When tetragonal Zn₃YMg₂ (#123) is calculated with r²SCAN, the D_calc is 4.885 g cm⁻³, the average distance from each atom to its closest neighbor is 2.864 angstrom, the cell length a is 3.331 angstrom, the lattice parameter c is 10.22 angstrom and the average distance from the Zn site to its 14 nearest neighbors is 3.102 angstrom.

We ran MACE-MPA-0+D3(BJ) (machine-learned potential) on rhombohedral Zn₃CdMgO₅ (#160) and found that its bulk modulus is 121 GPa.

When tetragonal BiY₂O₂ (#139) (uniaxial strain ∥ [100]: +3%) is calculated with PBEsol (remark: without LO-TO splitting), the maximum zone-center phonon frequency (no LO-TO splitting) is 531 cm⁻¹.

When A15 Nb3Sn (Pm-3n) is calculated with PET-OMAD-S (machine-learned potential), the atomic volume is 18.2 A^3/atom. Experimentally, it has a volume of 18.64 Å³/atom (diffraction).